Calculated properties

## RuPd2NiSi4 in Pm, +2.4% uniaxial strain along [100], other dimensions held
LDA (VWN) results
density of states within about 0.2 eV of the Fermi level: 0.251 states/eV per atom

## rhombohedral PbSn in R-3m, (10-10) biaxial strain, ε = -3%
GGA-PBEsol results
theoretical band gap: 0.00 eV

## monoclinic Mg6S2SeTe3 in Cm
SevenNet-0 (machine-learned potential) results
lowest optical phonon at the zone centre (negative if imaginary): 46.52 cm⁻¹

## orthorhombic GeS in Pnma
revPBE results
theoretical smallest direct gap: 1.194 eV
lab value: smallest direct gap = 1.59 eV (single crystal, 295 K, photoreflectance)